{"formula": "Sr2FeTiO6", "sg": "P4/mmm", "xc": "r2SCAN+U", "highest magnetic moment on any atom [μB]": 3.48, "μ_0M [T]": 0.40, "abs((N_↑ − N_↓)/(N_↑ + N_↓)) at E_F [%]": 100, "magnetic energy difference ΔE = E_other − E_FM (lowest-energy other order) [meV per magnetic atom]": 25}
{"formula": "MnBrCl", "sg": "P3m1", "xc": "HSE06+D3", "highest magnetic moment on any atom [μB]": 4.48, "μ_0M [T]": 0.00, "magnetic energy difference ΔE = E_other − E_FM (lowest-energy other order) [meV per magnetic atom]": -5}
{"formula": "BaMo3B3", "sg": "Pm-3n", "xc": "DFT (r2SCAN)", "highest magnetic moment on any atom [μB]": 0.40, "μ_0M [T]": 0.19, "abs((N_↑ − N_↓)/(N_↑ + N_↓)) at E_F [%]": 34, "magnetic energy difference ΔE = E_other − E_FM (lowest-energy other order) [meV per magnetic atom]": 4}
{"formula": "FeSi2", "sg": "Fm-3m", "xc": "DFT (PBE)", "highest magnetic moment on any atom [μB]": 0.18, "μ_0M [T]": 0.06, "abs((N_↑ − N_↓)/(N_↑ + N_↓)) at E_F [%]": 0.0, "magnetic energy difference ΔE = E_other − E_FM (lowest-energy other order) [meV per magnetic atom]": 2}
{"formula": "UIn3", "sg": "Pm-3m", "xc": "DFT (r2SCAN)", "highest magnetic moment on any atom [μB]": 2.56, "μ_0M [T]": 0.00, "abs((N_↑ − N_↓)/(N_↑ + N_↓)) at E_F [%]": 0.0, "magnetic energy difference ΔE = E_other − E_FM (lowest-energy other order) [meV per magnetic atom]": -41, "observed": "ordered moment = 1 μB (for U)"}
{"formula": "LaCrGe3", "sg": "P63/mmc", "xc": "DFT (r2SCAN)", "highest magnetic moment on any atom [μB]": 2.79, "μ_0M [T]": 0.00, "abs((N_↑ − N_↓)/(N_↑ + N_↓)) at E_F [%]": 0.0, "magnetic energy difference ΔE = E_other − E_FM (lowest-energy other order) [meV per magnetic atom]": -58, "observed": "ordered moment = 1.25 μB (hexagonal BaNiO3-type, for Cr), saturation moment per atom = 0.25 μB (hexagonal)"}
{"formula": "EuGa2H2", "sg": "P-3m1", "xc": "DFT (r2SCAN)", "highest magnetic moment on any atom [μB]": 6.68, "μ_0M [T]": 1.11, "abs((N_↑ − N_↓)/(N_↑ + N_↓)) at E_F [%]": 62, "magnetic energy difference ΔE = E_other − E_FM (lowest-energy other order) [meV per magnetic atom]": 11}
{"formula": "HfCoSn", "sg": "F-43m", "xc": "DFT (r2SCAN)", "highest magnetic moment on any atom [μB]": 1.01, "μ_0M [T]": 0.00, "abs((N_↑ − N_↓)/(N_↑ + N_↓)) at E_F [%]": 0.0, "magnetic energy difference ΔE = E_other − E_FM (lowest-energy other order) [meV per magnetic atom]": -16}
{"formula": "Gd3CNBr", "sg": "P3m1", "xc": "DFT (r2SCAN)", "remark": "the magnetic order is undecided", "highest magnetic moment on any atom [μB]": 7.05, "μ_0M [T]": 2.16, "abs((N_↑ − N_↓)/(N_↑ + N_↓)) at E_F [%]": 26, "magnetic energy difference ΔE = E_other − E_FM (lowest-energy other order) [meV per magnetic atom]": 1}
{"formula": "Th3BS", "sg": "P3m1", "xc": "r2SCAN+rVV10", "highest magnetic moment on any atom [μB]": 0.14, "μ_0M [T]": 0.11, "abs((N_↑ − N_↓)/(N_↑ + N_↓)) at E_F [%]": 32, "magnetic energy difference ΔE = E_other − E_FM (lowest-energy other order) [meV per magnetic atom]": 23}
{"formula": "Ti5Mn10Al27Pb5", "sg": "P4mm", "xc": "DFT (r2SCAN)", "remark": "the magnetic order is undecided", "highest magnetic moment on any atom [μB]": 2.93, "μ_0M [T]": 0.08, "abs((N_↑ − N_↓)/(N_↑ + N_↓)) at E_F [%]": 6, "magnetic energy difference ΔE = E_other − E_FM (lowest-energy other order) [meV per magnetic atom]": -2}
{"formula": "GdOI", "sg": "P4/nmm", "xc": "r2SCAN+rVV10", "highest magnetic moment on any atom [μB]": 6.85, "μ_0M [T]": 0.00, "magnetic energy difference ΔE = E_other − E_FM (lowest-energy other order) [meV per magnetic atom]": -5}
{"formula": "PdTaVS6", "sg": "Cm", "xc": "r2SCAN+rVV10", "remark": "the magnetic order is undecided", "highest magnetic moment on any atom [μB]": 0.15, "μ_0M [T]": 0.01, "abs((N_↑ − N_↓)/(N_↑ + N_↓)) at E_F [%]": 10, "magnetic energy difference ΔE = E_other − E_FM (lowest-energy other order) [meV per magnetic atom]": 0.0}
{"formula": "ZrSb", "sg": "Cmcm", "xc": "DFT (r2SCAN)", "remark": "the magnetic order is undecided", "highest magnetic moment on any atom [μB]": 0.08, "μ_0M [T]": 0.03, "abs((N_↑ − N_↓)/(N_↑ + N_↓)) at E_F [%]": 28, "magnetic energy difference ΔE = E_other − E_FM (lowest-energy other order) [meV per magnetic atom]": 1}
{"formula": "AgCdCr2O8", "sg": "C2/m", "xc": "r2SCAN+U", "highest magnetic moment on any atom [μB]": 0.44, "μ_0M [T]": 0.00, "magnetic energy difference ΔE = E_other − E_FM (lowest-energy other order) [meV per magnetic atom]": -6}
{"formula": "Am2O2(CN2)", "sg": "P-3m1", "xc": "DFT (r2SCAN)", "highest magnetic moment on any atom [μB]": 5.39, "μ_0M [T]": 0.00, "magnetic energy difference ΔE = E_other − E_FM (lowest-energy other order) [meV per magnetic atom]": -10}
{"formula": "CsCl-type CoBe", "xc": "DFT (PBE)", "highest magnetic moment on any atom [μB]": 0.40, "μ_0M [T]": 0.25, "abs((N_↑ − N_↓)/(N_↑ + N_↓)) at E_F [%]": 59, "magnetic energy difference ΔE = E_other − E_FM (lowest-energy other order) [meV per magnetic atom]": 9}
{"formula": "SrLaAl4", "sg": "Pmma", "xc": "DFT (r2SCAN)", "highest magnetic moment on any atom [μB]": 0.21, "μ_0M [T]": 0.07, "abs((N_↑ − N_↓)/(N_↑ + N_↓)) at E_F [%]": 5}
{"formula": "Sr2RhIr3", "sg": "R-3m", "xc": "DFT (r2SCAN)", "highest magnetic moment on any atom [μB]": 0.21, "μ_0M [T]": 0.00, "abs((N_↑ − N_↓)/(N_↑ + N_↓)) at E_F [%]": 0.0, "magnetic energy difference ΔE = E_other − E_FM (lowest-energy other order) [meV per magnetic atom]": -3}
{"formula": "Gd2Ru2Al", "sg": "C2/c", "xc": "DFT (r2SCAN)", "remark": "the magnetic order is undecided", "highest magnetic moment on any atom [μB]": 7.08, "μ_0M [T]": 1.61, "abs((N_↑ − N_↓)/(N_↑ + N_↓)) at E_F [%]": 20, "magnetic energy difference ΔE = E_other − E_FM (lowest-energy other order) [meV per magnetic atom]": 1}
{"formula": "ScMg2", "sg": "P4/nmm", "xc": "DFT (r2SCAN)", "remark": "the magnetic order is undecided", "highest magnetic moment on any atom [μB]": 0.30, "μ_0M [T]": 0.07, "abs((N_↑ − N_↓)/(N_↑ + N_↓)) at E_F [%]": 27, "magnetic energy difference ΔE = E_other − E_FM (lowest-energy other order) [meV per magnetic atom]": 0.0}
{"formula": "GdCuSi", "sg": "P-6m2", "xc": "DFT (r2SCAN)", "highest magnetic moment on any atom [μB]": 7.15, "μ_0M [T]": 1.50, "abs((N_↑ − N_↓)/(N_↑ + N_↓)) at E_F [%]": 29, "magnetic energy difference ΔE = E_other − E_FM (lowest-energy other order) [meV per magnetic atom]": 39, "observed": "GdCuSi (AlB2 type, P6/mmm): saturation moment per atom = 2.3 μB"}
{"formula": "VPS", "sg": "Immm", "xc": "DFT (PBE)", "highest magnetic moment on any atom [μB]": 0.56, "μ_0M [T]": 0.15, "abs((N_↑ − N_↓)/(N_↑ + N_↓)) at E_F [%]": 38, "magnetic energy difference ΔE = E_other − E_FM (lowest-energy other order) [meV per magnetic atom]": 4}
{"formula": "Hf3Ta", "sg": "Fm-3m", "xc": "DFT (r2SCAN)", "highest magnetic moment on any atom [μB]": 0.83, "μ_0M [T]": 0.02, "abs((N_↑ − N_↓)/(N_↑ + N_↓)) at E_F [%]": 38}
{"formula": "Ni2IrZn2", "sg": "C2/m", "xc": "DFT (r2SCAN)", "remark": "the magnetic order is undecided", "highest magnetic moment on any atom [μB]": 0.80, "μ_0M [T]": 0.15, "abs((N_↑ − N_↓)/(N_↑ + N_↓)) at E_F [%]": 27}
{"formula": "Gd2Pt6Cu2B", "sg": "Amm2", "xc": "DFT (r2SCAN)", "remark": "the magnetic order is undecided", "highest magnetic moment on any atom [μB]": 7.02, "μ_0M [T]": 0.91, "abs((N_↑ − N_↓)/(N_↑ + N_↓)) at E_F [%]": 5, "magnetic energy difference ΔE = E_other − E_FM (lowest-energy other order) [meV per magnetic atom]": 0.0}
{"formula": "Y3Ni4I", "sg": "P-6m2", "xc": "r2SCAN+rVV10", "remark": "the magnetic order is undecided", "highest magnetic moment on any atom [μB]": 0.45, "μ_0M [T]": 0.00, "abs((N_↑ − N_↓)/(N_↑ + N_↓)) at E_F [%]": 0.0, "magnetic energy difference ΔE = E_other − E_FM (lowest-energy other order) [meV per magnetic atom]": -1}
{"formula": "α-MnAs", "xc": "DFT (PBE)", "highest magnetic moment on any atom [μB]": 2.87, "μ_0M [T]": 1.05, "abs((N_↑ − N_↓)/(N_↑ + N_↓)) at E_F [%]": 27, "magnetic energy difference ΔE = E_other − E_FM (lowest-energy other order) [meV per magnetic atom]": 2, "observed": "ordered moment = 3.5 μB (NiAs type, powder, for Mn, 130 K, magnetic form factor extrapolated to zero scattering vector, neutron diffraction), saturation magnetisation = 0.842 T (hexagonal)"}
{"formula": "ThNi", "sg": "Pnma", "xc": "r2SCAN+rVV10", "highest magnetic moment on any atom [μB]": 0.05, "μ_0M [T]": 0.04, "abs((N_↑ − N_↓)/(N_↑ + N_↓)) at E_F [%]": 14}
{"formula": "B2 MnZn", "sg": "Pm-3m", "xc": "DFT (r2SCAN)", "highest magnetic moment on any atom [μB]": 3.82, "μ_0M [T]": 0.00, "abs((N_↑ − N_↓)/(N_↑ + N_↓)) at E_F [%]": 0.0, "magnetic energy difference ΔE = E_other − E_FM (lowest-energy other order) [meV per magnetic atom]": -27, "observed": "Mn0.50Zn0.50 (alloy, β1, CsCl type, Pm-3m): ordered moment = 3.4 μB (for Mn, canted, total Mn moment, neutron diffraction)"}
{"formula": "UWB4", "sg": "Cmmm", "xc": "DFT (r2SCAN)", "highest magnetic moment on any atom [μB]": 1.58, "μ_0M [T]": 0.00, "abs((N_↑ − N_↓)/(N_↑ + N_↓)) at E_F [%]": 0.0, "magnetic energy difference ΔE = E_other − E_FM (lowest-energy other order) [meV per magnetic atom]": -25}
{"formula": "CeOs2B2", "sg": "I4/mmm", "xc": "DFT (r2SCAN)", "highest magnetic moment on any atom [μB]": 0.76, "μ_0M [T]": 0.00, "abs((N_↑ − N_↓)/(N_↑ + N_↓)) at E_F [%]": 0.0, "magnetic energy difference ΔE = E_other − E_FM (lowest-energy other order) [meV per magnetic atom]": -6}